First-principles data

According to DFT (PBEsol), Sr2CuGe (Amm2) has a ΔEf of -0.34 eV per atom.
At the DFT (PBEsol) level, trigonal ordered Na0.5Li0.5BeSb (P-3m1) shows a ΔEf of -0.20 eV per atom.
According to SOGGA, NiZnGa (Imma) (remark: doubtful: it includes the strain energy of another functional's geometry) has a ΔEf of -0.28 eV per atom.
According to LAK, TlHI2 (C2/c) (remark: doubtful: it includes the strain energy of another functional's geometry) has a ΔEf of -0.50 eV per atom.
According to HSE06 hybrid DFT, rhombohedral Zr2RuAl3 (R-3m) has a ΔEf of -0.70 eV per atom.
According to HSE06 hybrid DFT, hexagonal AgIn5 (P-62m) (remark: doubtful: it relaxed to a cell whose proportions differ from the given one's by over 8%) has a ΔEf of 0.04 eV per atom.
According to rVV10, trigonal HfWS2Te2 (P3m1) has a ΔEf of -0.64 eV per atom.
According to DFT-LDA, monoclinic ordered Mg0.5Cd0.5Se (Cm) has a ΔEf of -0.89 eV per atom.
According to vdW-DF-cx, Ruddlesden–Popper Ba3Hf2S7 (I4/mmm) (remark: doubtful: it includes the strain energy of another functional's geometry) has a ΔEf of -2.08 eV per atom.
At the PET-MAD-S 1.6 (machine-learned potential) level, tetragonal Ga4NAs2Sb (I-4) shows a ΔEf of -0.24 eV per atom.
At the SOGGA level, orthorhombic Cd2OS (Pnma) (remark: doubtful: it relaxed to a cell whose proportions differ from the given one's by over 8%) shows a ΔEf of -0.73 eV per atom.
According to SOGGA, orthorhombic Ti3MoCN (Imm2) (remark: doubtful: it includes the strain energy of another functional's geometry) has a ΔEf of -0.90 eV per atom.
According to HSE06 hybrid DFT, orthorhombic TiMoSi2 (Pmm2) (remark: doubtful: it includes the strain energy of another functional's geometry) has a ΔEf of -0.41 eV per atom.
According to r2SCAN meta-GGA, monoclinic InGa3NSb3 (Cm) has a ΔEf of 0.15 eV per atom.
At the revTPSS level, tetragonal Cu3Pt (I4/mmm) shows a ΔEf of -0.11 eV per atom. As measured, Cu3Pt (Pm-3m) has a formation enthalpy of -43.2 kJ/mol, or -0.112 eV per atom.
According to RPA@r2SCAN, Ni4NbV3 (I4/mmm) has a ΔEf of -0.11 eV per atom.